Calculated properties

compound & symmetry & case & functional & remark & result & expt. \\
\hline
CoHf3 (0 0 1) surface & Cmcm & - & DFT (r2SCAN) & - & surface energy σ 2.04 J/m^2 & - \\
Br5CoCs3 & I4/mcm & - & r²SCAN+rVV10 & - & mass density 4.21 g cm⁻³; E_compound − E_competing phases -1 meV per atom; crystal binding energy relative to isolated atoms 3.26 eV/atom & - \\
Co2Dy2Ga & Immm & - & DFT (r2SCAN) & 4f moments left out & highest magnetic moment on any atom 1.48 μ_B; μ_0M_s 0.30 T; magnitude of the spin polarization at the Fermi level 7 %; energy by which FM order is favored over the best competing order 14 meV per magnetic atom & - \\
Dy5Zn3 & P4/mmm & - & DFT (r2SCAN) & - & V/N 24.8 Å³ per atom & - \\
Fe4K2O7 & P-31m & neutral O vacancy, μ_O at the O-rich limit & r²SCAN+U & - & formation energy E_f 3.84 eV & - \\
B2 LaMg (1 1 0) surface & Pm-3m & - & r²SCAN+rVV10 & - & surface energy σ 0.95 J/m^2 & - \\
IKO6Ti & P312 & - & an optimally tuned hybrid with spin-orbit coupling & - & theoretical energy gap 4.81 eV & - \\
Cu8Ga7O16Os & P1 & - & hybrid DFT (HSE06) & - & theoretical energy gap 0.88 eV & - \\
GaMn2Zn (1 1 1) surface & P4/mmm & - & DFT (r2SCAN) & - & WF 4.42 eV & - \\
MnNi5 & C2/m & - & DFT (r2SCAN) & - & V/N 11.0 Å³ per atom & - \\
Mn3Cr(PO4)4 & Pm & neutral Cr vacancy & r²SCAN+U & - & vacancy-induced change in total magnetic moment 3.96 μ_B & - \\
Ga2TeSe2 & I41md & - & r²SCAN+rVV10 & - & V/N 28.3 Å³ per atom & volume 28.26 Å³/atom (diffraction) \\
Cu4ZrTe4 & P-43m & (110) surface & r²SCAN+rVV10 & - & surface energy σ 0.60 J/m^2 & - \\
DyUN2 & R-3m & - & DFT (r2SCAN) & 4f moments left out & highest magnetic moment on any atom 1.73 μ_B; μ_0M_s 0.00 T; magnitude of the spin polarization at the Fermi level 0.00 %; energy by which FM order is favored over the best competing order -23 meV per magnetic atom & - \\
O64SbSc31 & Cm & - & DFT (r2SCAN) & - & magnetization M 0.00 μB per atom & - \\
copper(I) tetracyanoborate & P-43m & - & DFT (r2SCAN) & - & ΔE_f 0.21 eV/atom & - \\
wurtzite-derived N3PZn2 (3 1 0) surface & - & - & band alignment in G0W0 (on r²SCAN's bands) & - & ionization energy (G0W0) 7.58 eV; EA (G0W0) 3.11 eV & - \\
O9Te4 & R-3 & - & r²SCAN+rVV10 & - & magnetization M 0.00 μB per atom & - \\
La2Ni2Ag & Cmmm & - & DFT (r2SCAN) & - & V/N 22.0 Å³ per atom & - \\
BaCu2Zn3 (1 0 0) surface & Cmcm & - & r²SCAN+rVV10 & - & surface energy σ 1.09 J/m^2 & - \\
Ba2Bi2O5 & P21/c & - & DFT (r2SCAN) & - & self-trapped hole level depth 1.05 eV; self-trapping energy of the hole polaron 0.38 eV; depth of the small hole polaron state localised on oxygen 1.05 eV & - \\
GaGeMn & Immm & - & DFT (r2SCAN) & - & magnetization M 0.00 μB per atom & GaGeMn (P4/nmm): net moment 0.553 μB/atom (at 4.2 K, from the saturation magnetisation) \\
CaGe3 & I4/mmm & - & r²SCAN+rVV10 & - & ΔE_f -0.29 eV/atom & - \\
Al2FeNi5 (2 0 1) surface & Pbam & - & DFT (r2SCAN) & - & WF 4.85 eV & - \\